First-principles data

Q: What does PBE0@PBE give for a LaBa₂SbO₆(0 1 0) slab (space group C2/m, #12) (6.1 Å film)?
A: The ionization energy is 6.15 eV.

Task: estimate the PBEsol+D3 result for an In₃AsSb₂(1 0 0) slab (space group Imm2, #44) (4.6 Å film).
Answer: ionization energy 4.83 eV

Task: estimate the r²SCAN+D4 result for a 2D sheet of β-gallium monosulfide (1 layer).
Answer: ionization energy 6.57 eV
In the lab, GaS (P63/mmc) shows an ionisation energy of 6.5 eV.

Task: estimate the DFT-PBE result for a 2D sheet of tetradymite-type Bi₂Se₂Te (1 layer).
Answer: ionization energy 5.68 eV

Q: What does DFT-PBE give for an AlScYN₃(11-20) slab (space group P3m1, #156) (4.7 Å film)?
A: The ionization energy is 3.37 eV.

Q: What does DFT-PBEsol give for a (1 0 0)-oriented surface of MgSiO₃ (magnesium metasilicate) (space group C2/m, #12) (15.5 Å film)?
A: The ionization energy is 6.55 eV.

Q: What does HSE06@PBE give for a 2D sheet of HfSSe (space group P3m1, #156) (3 layers)?
A: The ionization energy is 6.15 eV.

Task: estimate the DFT (LDA) result for Se substituting for Cl in a sheet of CdCl2 (1 in 24) (remark: doubtful).
Answer: ionization energy 7.29 eV

Task: estimate the DFT (LDA) result for a 2D sheet of Sn₂AsPCl₂ (space group Pm, #6) (2 layers) (remark: doubtful).
Answer: ionization energy 4.74 eV

Q: What does HSE06@PBE give for a 2D sheet of Sn₃Se₂S₄ (space group P-1, #2) (1 layer)?
A: The ionization energy is 6.99 eV.

Task: estimate the HSE06@PBE result for a rutile tin(IV) oxide(1 0 0) slab (11.9 Å film).
Answer: ionization energy 9.33 eV
In the lab, SnO2 (rutile, P42/mnm) shows an ionisation energy of 8.5 eV.

Task: estimate the DFT-PBE result for a Te₈S(1 0 0) slab (space group C2, #5) (7.4 Å film).
Answer: ionization energy 4.68 eV

Q: What does DFT (LDA) give for a wurtzite magnesium telluride(11-20) slab (9.2 Å film)?
A: The ionization energy is 6.16 eV.

Task: estimate the PW91 result for an AlBN₂(11-20) slab (space group P3m1, #156) (5.7 Å film).
Answer: ionization energy 5.12 eV

Q: What does DFT (LDA) give for a SnHfO₄(0 1 0) slab (space group Cmmm, #65) (13.6 Å film)?
A: The ionization energy is 7.65 eV.

Q: What does DFT (LDA) give for the (100) surface of CdZn2S3 (space group I-4m2) (5.9 Å film)?
A: The ionization energy is 5.87 eV.

Task: estimate the DFT-PBEsol result for the (11-20) surface of In5PAsSb3 (space group R3m) (8.9 Å film).
Answer: ionization energy 4.75 eV

Task: estimate the PW91 result for a neutral P-on-Br antisite (PBr) in a sheet of Ge₂PBr (under +2% of biaxial strain in its plane, 32-atom cell) (remark: doubtful).
Answer: ionization energy 5.42 eV

Task: estimate the DFT-PBE result for a (11-20)-oriented surface of Al₂CO (aluminium monoxycarbide) (space group P-6m2, #187) (5.2 Å film).
Answer: ionization energy 4.76 eV

Task: estimate the PBE+D2 result for a 2D sheet of tetragonal tin(II) oxide (5 layers).
Answer: ionization energy 4.16 eV
When SnO (P4/nmm) is measured, the ionisation energy is 4.65 eV (film, p-type, measured in air, photoelectron spectroscopy in air).

Task: estimate the rSCAN result for a 2D sheet of BN (boron nitride) (space group P-6m2, #187) (1 layer).
Answer: ionization energy 6.12 eV

Task: estimate the PBE+D3 result for the (11-20) surface of MgZn3O4 (space group P3m1) (6.5 Å film).
Answer: ionization energy 5.95 eV

Task: estimate the DFT (LDA) result for a (0001)-oriented surface of K₃Sb (tripotassium antimonide) (space group P6₃/mmc, #194) (5.3 Å film).
Answer: ionization energy 2.49 eV
Experiment gives K3Sb (phase not stated) an ionisation energy of 2.6 eV (film, effective photoemission threshold of photocathode).

Q: What does DFT-PBE give for the (11-20) surface of Y2Ni2BiSb (space group R3m) (4.5 Å film)?
A: The ionization energy is 3.48 eV.

Task: estimate the HSE06@PBE result for a HfIn₂MgO₆(11-20) slab (space group P-3m1, #164) (3.5 Å film).
Answer: ionization energy 7.33 eV

Q: What does DFT-r2SCAN give for a GaIn₂As₃(11-20) slab (space group P3m1, #156) (8.4 Å film)?
A: The ionization energy is 5.18 eV.

Q: What does PBEsol+D3 give for a zinc-blende ZnS(1 1 0) slab (7.7 Å film)?
A: The ionization energy is 6.18 eV.
In experiments on the (110) surface of ZnS (F-43m), the ionisation energy is 7.5 eV ((110) face, photoemission).

Q: What does DFT-PBE give for an ordered Ga₀.₅Al₀.₅As₀.₅Sb₀.₅(0 1 0) slab (space group Cm, #8) (8.4 Å film)?
A: The ionization energy is 4.93 eV.

Task: estimate the DFT-PBEsol result for an ordered Si₀.₅Ge₀.₅(10-10) slab (space group R-3m, #166) (6.9 Å film, hydrogen-capped).
Answer: ionization energy 4.80 eV

Q: What does DFT-HSE06 give for a rock-salt barium monosulfide(1 1 0) slab (space group Fm-3m, #225) (15.7 Å film)?
A: The ionization energy is 4.38 eV.
As measured, BaS (cubic, Fm-3m) has an ionisation energy of 4.9 eV (298 K, photoelectric threshold).

Q: What does HSE06@PBE give for the (010) surface of monoclinic HfO2 (space group P21/c) (10.4 Å film)?
A: The ionization energy is 4.89 eV.

Q: What does DFT-PBEsol give for a (110) film of LiAlF4 (about 9 Å thick, with Cl for the outermost F)?
A: The ionization energy is 8.15 eV.